First-principles data

| Crystal | Space group | Method | Result | lab value |
|---|---|---|---|---|
| Ti3Cu3SiGe2 | P-62m | r²SCAN | density 6.650 g/cm³; mean distance to the nearest neighbour 2.476 Å; lattice constant a 6.245 Å; lattice constant c 3.753 Å; mean distance from the Ti site to its 15 nearest neighbours 2.912 Å | - |
| LaCoBN | P4/nmm | r²SCAN | density 7.256 g/cm³; mean distance to the nearest neighbour 1.909 Å; lattice constant a 3.719 Å; mean distance from the Co site to its 4 nearest neighbours 2.102 Å | - |
| rhenium triboride | R-3m, #166 | r²SCAN | density 10.02 g/cm³; mean distance to the nearest neighbour 1.831 Å; lattice constant a 5.167 Å; lattice constant c 9.403 Å; mean distance from the Re site to its 12 nearest neighbours 2.329 Å | - |
| calcium carbide-II | - | HSE06 | density 2.198 g/cm³; mean distance to the nearest neighbour 1.684 Å; lattice constant a 6.620 Å; lattice constant b 4.181 Å; lattice constant c 7.298 Å; β of the conventional cell 106.5 ° | density = 2.17 g/cm³ (II, X-ray density), a = 6.6, b = 4.19, c = 7.31 Å (83 K, on the paper's own axes) |
| TiTaS3Se | P3m1, #156 | r2SCAN+rVV10 | density 5.581 g/cm³; mean distance to the nearest neighbour 2.461 Å; lattice constant a 3.416 Å; lattice constant c 11.89 Å; mean distance from the Ti site to its 6 nearest neighbours 2.472 Å | - |
| ZrPd6Pt2 | Immm | r²SCAN | density 13.37 g/cm³; mean distance to the nearest neighbour 2.786 Å; lattice constant a 3.944 Å; lattice constant b 8.367 Å; lattice constant c 8.432 Å; mean distance from Pt to its 12 nearest neighbours 2.798 Å | - |
| BiAs3S6 | Pmc21, #26 | r2SCAN+D3(BJ) | density 4.542 g/cm³; mean distance to the nearest neighbour 2.353 Å; lattice constant a 3.640 Å; lattice constant b 10.93 Å; lattice constant c 11.51 Å; mean distance from As to its 3 nearest neighbours 2.387 Å | - |
| InAl3N3As | P3m1 | r²SCAN | density 4.548 g/cm³; mean distance to the nearest neighbour 1.996 Å; lattice constant a 3.395 Å; lattice constant c 11.44 Å; mean distance from the As site to its 4 nearest neighbours 2.355 Å | - |
| YRhIn2 | Cmcm, #63 | PBEsol | density 8.297 g/cm³; mean distance to the nearest neighbour 2.761 Å; lattice constant a 4.334 Å; lattice constant b 10.07 Å; lattice constant c 7.734 Å; mean distance from the Y site to its first shell of neighbours 2.856 Å | - |
| HfSn3O8 | I-42m, #121 | r²SCAN | density 8.071 g/cm³; mean distance to the nearest neighbour 2.012 Å; lattice constant a 5.041 Å; lattice constant c 10.73 Å; mean distance from Hf to its 4 nearest neighbours 2.084 Å; mean distance from Sn to its 4 nearest neighbours 2.013 Å | - |
| Rb4SSe | P4/mmm, #123 | r²SCAN | density 3.035 g/cm³; mean distance to the nearest neighbour 3.406 Å; lattice constant a 5.592 Å; lattice constant c 7.924 Å; mean distance from the Rb site to its 10 nearest neighbours 3.745 Å | - |
| Na3LiH4Se4 | P1, #1 | r²SCAN | density 2.364 g/cm³; mean distance to the nearest neighbour 1.922 Å; lattice constant a 6.189 Å; lattice constant b 6.228 Å; lattice constant c 8.175 Å; mean distance from Li to its 12 nearest neighbours 3.220 Å | - |
| magnesium dititanate | Cmcm, #63 | r²SCAN | density 3.169 g/cm³; mean distance to the nearest neighbour 1.820 Å; lattice constant a 3.702 Å; lattice constant b 9.999 Å; lattice constant c 11.33 Å; mean distance from the Ti site to its first shell of neighbours 1.673 Å | density = 3.66 g/cm³, a = 3.745, b = 9.749, c = 9.991 Å (powder XRD, on the paper's own axes) |
| LuNi4Ge | F-43m, #216 | r²SCAN | density 10.18 g/cm³; mean distance to the nearest neighbour 2.534 Å; lattice constant a 6.802 Å; mean distance from the Ge site to its 16 nearest neighbours 2.850 Å | - |
| Fe2AlSi2 | P-3m1 | r²SCAN | density 5.294 g/cm³; mean distance to the nearest neighbour 2.284 Å; lattice constant a 3.920 Å; lattice constant c 4.592 Å; mean distance from the Fe site to its 8 nearest neighbours 2.377 Å | - |
| LaHf2Ga2 | I4/mmm, #139 | r²SCAN | density 9.055 g/cm³; mean distance to the nearest neighbour 2.819 Å; lattice constant a 4.346 Å; lattice constant c 12.34 Å; mean distance from the Hf site to its 8 nearest neighbours 2.949 Å | - |
| Cs3RbAu2As2 | Pm, #6 | r²SCAN | density 5.902 g/cm³; mean distance to the nearest neighbour 3.083 Å; lattice constant a 6.560 Å; lattice constant b 6.750 Å; lattice constant c 6.929 Å; β of the conventional cell 109.5 ° | - |
| cubic strontium fluoride | - | r²SCAN | density 4.297 g/cm³; mean distance to the nearest neighbour 2.507 Å; lattice constant a 5.791 Å; mean distance from Sr to its 8 nearest neighbours 2.507 Å | density = 4.286 g/cm³ (260 K), a = 5.782 Å (C1 (fluorite or antifluorite type)) |
| MgAgScTe3 | Cm | HSE06 | density 4.531 g/cm³; mean distance to the nearest neighbour 2.777 Å; lattice constant a 15.10 Å; lattice constant b 4.637 Å; lattice constant c 6.483 Å; β of the conventional cell 115.3 ° | - |
| Ag2Au3Zn | P4/mmm, #123 | r²SCAN | density 14.37 g/cm³; mean distance to the nearest neighbour 2.815 Å; lattice constant a 2.908 Å; lattice constant c 11.91 Å; mean distance from the Au site to its first shell of neighbours 2.912 Å | - |
| Li12Bi3Sb | Pm-3m, #221 | r²SCAN | density 4.718 g/cm³; mean distance to the nearest neighbour 2.866 Å; lattice constant a 6.641 Å; mean distance from Sb to its 8 nearest neighbours 2.856 Å; mean distance from Bi to its 8 nearest neighbours 2.882 Å | - |
| MgPtRhIn | F-43m | r²SCAN | density 11.31 g/cm³; mean distance to the nearest neighbour 2.752 Å; lattice constant a 6.355 Å; mean distance from the Rh site to its 8 nearest neighbours 2.752 Å | - |
| PbGe3Te8 | P422, #89 | r²SCAN | density 6.724 g/cm³; mean distance to the nearest neighbour 2.948 Å; lattice constant a 6.813 Å; lattice constant c 7.693 Å; mean distance from Pb to its 8 nearest neighbours 3.354 Å; mean distance from Ge to its 8 nearest neighbours 3.209 Å | - |
| Ti2SSe3 | P-1, #2 | r2SCAN+rVV10 | density 4.574 g/cm³; mean distance to the nearest neighbour 2.458 Å; lattice constant a 6.566 Å; lattice constant b 7.003 Å; lattice constant c 7.004 Å; mean distance from the Ti site to its 6 nearest neighbours 2.517 Å | - |